| Formula | Space group | Case | expt. | Functional | Remark | Result |
|---|---|---|---|---|---|---|
| La2Cu2Al5Ga | Amm2 | - | - | r2SCAN | - | calculated band gap Eg 0.0 eV |
| NbWS3Se | P3m1 | - | - | rVV10 | without LO-TO splitting | highest Γ-point phonon frequency 388 1/cm |
| Mg3YCu4 | P4/mmm | - | - | PBEsol | - | calculated band gap Eg 0.0 eV |
| Ta5Ge | Cmmm | - | - | HSE06 | - | cell volume per atom 17 Å3/atom |
| CaZrCu2 | P4/mmm | - | - | r2SCAN | - | E_f -0.1 eV/atom |
| Li2B2ZrO6 | R-3m | - | - | PBEsol | - | cell volume per atom 11 Å3/atom |
| ZrInZn2 | P4/mmm | - | - | PET-OMAD-S (machine-learned potential) | - | K0 96 GPa |
| tungsten digermanide | P6_222 | - | - | PBEsol | - | mean density of states in a window of roughly ±0.4 eV centred on EF 0.315 states/eV per atom; max. Γ phonon freq. (computed cell) 252.1 1/cm |
| Na2Li2BaP2 | R-3m | - | - | LDA | - | cell volume per atom 21 Å3/atom |
| wurtzite zinc telluride | P6_3mc | at 0.5 GPa | ZnTe (P63mc) at ambient pressure: volume 27.59 Å³/atom (diffraction) | LDA | - | cell volume per atom 26 Å3/atom |
| stannite copper cadmium tin sulfide | - | under uniaxial strain of +2.4% in the [001] direction | - | PET-OMAD-S (machine-learned potential) | - | lowest zone-center optical phonon frequency (negative if imaginary) 61.42 1/cm |
| ordered CoAsSe0.25S0.75 | R3 | - | - | PET-OMat-S (machine-learned potential) | - | E_f -0.4 eV/atom |
| ZnYGaSe2STe | P1 | - | - | PBEsol | doubtful | average high-frequency dielectric constant 8.183; long-wavelength refractive index n∞ averaged over polarisation directions 2.861 |
| BaSrV2O7 | C2 | - | - | PBEsol | - | ε(0) 10 |
| Cu2MnSiS3Te | Cm | - | - | HISS | not the ground state | calculated band gap Eg 2.5 eV |
| MgAl2TiO6 | R3 | - | - | DD-PBE0 | - | calculated band gap Eg 6.2 eV |